Simulation summary

UO$_2$ (Fm$\bar{3}$m)
functional: r2SCANh
lattice constant a: 5.469 Å
observed: a = 5.48 Å (fluorite, X-ray diffraction)

C14 TiCr2 (P63/mmc)
functional: PBE0
lattice constant a: 4.911 Å
lattice constant c: 7.849 Å
observed: a = 4.9 Å (hP12)

FeB-type TiB
functional: AM05
lattice constant a: 6.051 Å
lattice constant b: 3.033 Å
lattice constant c: 4.522 Å
observed: a = 6.14, c = 4.57 Å (polycrystal, Debye-Scherrer X-ray powder diffraction, on the paper's own axes)

matlockite-type BiOI
functional: MS2
lattice constant a: 3.989 Å
lattice constant c: 9.654 Å
observed: a = 3.984, c = 9.128 Å (tetragonal)

diaspore (AlO(OH))
functional: SCAN
lattice constant a: 9.390 Å
lattice constant b: 2.836 Å
lattice constant c: 4.383 Å
observed: a = 9.421, b = 2.845, c = 4.401 Å (diffraction, on the paper's own axes)

Zn2MoO4(SeO3) (P21)
functional: r2SCAN0
lattice constant a: 5.127 Å
lattice constant b: 8.282 Å
lattice constant c: 7.204 Å
cell angle β: 98.76 degrees

galenobismutite (PbBi$_2$S$_4$)
functional: r2SCAN+D4
lattice constant a: 11.976 Å
lattice constant b: 4.052 Å
lattice constant c: 14.622 Å
observed: a = 11.742, b = 4.081, c = 14.522 Å (diffraction, on the paper's own axes)

SmRh2 (Fd-3m)
functional: DFT-PBEsol
lattice constant a: 7.498 Å
observed: a = 7.54 Å (MgCu2 type, Sm-rich)

La3CuO2S3 (Pnma)
functional: DFT-r2SCAN
lattice constant a: 14.076 Å
lattice constant b: 3.938 Å
lattice constant c: 12.554 Å
observed: a = 14.032, b = 3.934, c = 12.521 Å (diffraction, on the paper's own axes)

alpha-Mg$_2$SiO$_4$
functional: rev-vdW-DF2
lattice constant a: 10.239 Å
lattice constant b: 6.006 Å
lattice constant c: 4.783 Å
observed: a = 10.207, b = 5.984, c = 4.754 Å (diffraction, on the paper's own axes)

vacancy-ordered double perovskite Rb$_2$TeBr$_6$ (Fm$\bar{3}$m)
functional: BLYP
lattice constant a: 11.464 Å
observed: a = 10.713 Å (X-ray diffraction)

pyrochlore Yb$_2$Ti$_2$O$_7$
functional: revTPSS
lattice constant a: 10.048 Å
observed: a = 10.034 Å (293 K, diffraction)

HgSO$_4$ (Pmn2$_1$)
functional: LAK
lattice constant a: 6.718 Å
lattice constant b: 4.815 Å
lattice constant c: 4.864 Å
observed: a = 6.572, b = 4.778, c = 4.812 Å (diffraction, on the paper's own axes)

B1 LiH
functional: RPBE
lattice constant a: 4.067 Å
observed: a = 4.08 Å (NaCl type, 298 K)

Zn4Si2O7(OH)2·H2O (Imm2)
functional: revPBE
lattice constant a: 8.635 Å
lattice constant b: 10.908 Å
lattice constant c: 5.236 Å
observed: a = 8.367, b = 10.73, c = 5.115 Å (diffraction, on the paper's own axes)

delafossite CuInO2 (R-3m)
functional: AM05
lattice constant a: 3.314 Å
lattice constant c: 17.286 Å
observed: a = 3.29, c = 17.39 Å (3-layer polytype, powder)

KV$_2$O$_4$(IO$_3$)$_3$ (Ima2)
functional: rVV10
lattice constant a: 13.952 Å
lattice constant b: 10.333 Å
lattice constant c: 8.005 Å
observed: a = 14.136, b = 10.201, c = 8.064 Å (293 K, diffraction, on the paper's own axes)

tetragonal perovskite BaTiO$_3$
functional: r2SCAN0
lattice constant a: 3.946 Å
lattice constant c: 4.090 Å
observed: a = 4.01 Å

δ′-LiAl3 (Pm-3m)
functional: rVV10
lattice constant a: 4.017 Å
observed: a = 4.01 Å (δ' (L12))

defect chalcopyrite ZnGa$_2$Se$_4$
functional: SCAN
lattice constant a: 5.551 Å
lattice constant c: 10.916 Å
observed: a = 5.496, c = 10.99 Å (defect chalcopyrite, 298 K, structure assignment uncertain)

hcp Sc
functional: HSE06+D3
lattice constant a: 3.228 Å
lattice constant c: 5.229 Å
observed: a = 3.309, c = 5.273 Å (α, hcp)

Li$_2$SO$_4$·H$_2$O (P2$_1$)
functional: LAK
lattice constant a: 5.417 Å
lattice constant b: 4.803 Å
lattice constant c: 8.081 Å
cell angle β: 106.99 degrees
observed: a = 5.448, b = 4.834, c = 8.141 Å (single crystal, 90 K, single-crystal X-ray diffraction, on the paper's own axes)

TlTiO(PO$_4$) (Pna2$_1$)
functional: revPBE
lattice constant a: 13.261 Å
lattice constant b: 6.645 Å
lattice constant c: 10.785 Å
observed: a = 12.906, b = 6.468, c = 10.519 Å (293 K, diffraction, on the paper's own axes)

L12 LuPd$_3$
functional: DFT-PBEsol
lattice constant a: 4.021 Å
observed: a = 4.036 Å (diffraction)